formula  symmetry  system  method  remark  highest Γ-point phonon frequency [cm⁻¹]  observed
rock-salt HfN  -  biaxially strained by -1.5% in the (001) plane  DFT-PBE  without LO-TO splitting  525  -
SrHfSe3  Pm-3m  -  LAK  without LO-TO splitting  212  -
Au2PbGeSe4  I-4  -  PET-MAD-S 1.6 (machine-learned potential)  without LO-TO splitting  234  -
MnCo5Pd2  P3m1  -  MACE-MPA-0 (machine-learned potential)  without LO-TO splitting  244  -
BiBr  C2/m  on the lattice of BiI  r2SCAN+D3(BJ)  without LO-TO splitting  142  -
Ba2ZrNbO6  Fm-3m  -  DFT-r2SCAN  without LO-TO splitting  746  -
NaCsTe  P4/nmm  -  DFT-PBE  without LO-TO splitting  181  -
Si2N2O  Cmc21  +2% uniaxial strain along [100]  PET-OMat-S (machine-learned potential)  without LO-TO splitting  1014  -
Li2SnMoO6  R-3  -1.5% biaxial strain in the (0001) plane  PET-OMAD-S (machine-learned potential)  without LO-TO splitting  830  -
SrAgNiAs2  I-4m2  -1% biaxial strain in the (001) plane  DFT-PBEsol  without LO-TO splitting  220  -
AlB5P6  Amm2  -  PET-OMat-S+D3(BJ) (machine-learned potential)  without LO-TO splitting  1027  -
Y2CoZn4Pb4  Pmm2  -  PET-OMat-S (machine-learned potential)  without LO-TO splitting  187  -
ZrSiC2  P63mc  -  DFT-PBEsol  without LO-TO splitting  799  -
Hf3Ti3PtAl2  Amm2  -  MACE-MPA-0 (machine-learned potential)  without LO-TO splitting  281  -
Cd5MnSe2Te4  Cm  -  MACE-MPA-0 (machine-learned potential)  without LO-TO splitting  196  -
1T-HfSe2  -  -  MACE-MPA-0+D3(BJ) (machine-learned potential)  without LO-TO splitting  212  -
rammelsbergite (NiAs2)  -  -  DFT-r2SCAN  without LO-TO splitting  292  -
B1 ScN  -  biaxially strained by +1% in the (111) plane  PET-MAD-S 1.6 (machine-learned potential)  without LO-TO splitting  349  ScN (Fm-3m): highest zone-centre phonon 340.7 cm⁻¹ (film, spectroscopic ellipsometry)
ordered Ta0.5Nb0.5VO5  Pm  biaxially strained by -2.4% in the (100) plane  DFT-r2SCAN  without LO-TO splitting  1038  -
hcp Fe  -  biaxially strained by +1.5% in the (0001) plane  r2SCAN+rVV10  without LO-TO splitting  346  -
ordered Hg0.5Cd0.5Se0.5Te0.5  R3m  using the HgZnSeTe cell parameters  MACE-MPA-0 (machine-learned potential)  without LO-TO splitting  170  -
hexagonal LaCl3  P63/m  +3.6% biaxial strain in the (0001) plane, other dimensions held  DFT-PBE  without LO-TO splitting  225  unstrained LaCl3 (P63/m): highest zone-centre phonon 217 cm⁻¹ (Raman scattering)
AgSe3  Im-3m  -  DFT-PBE  without LO-TO splitting  155  -
TiNb4C2N3  R-3m  -  PET-MAD-S 1.6 (machine-learned potential)  without LO-TO splitting  601  -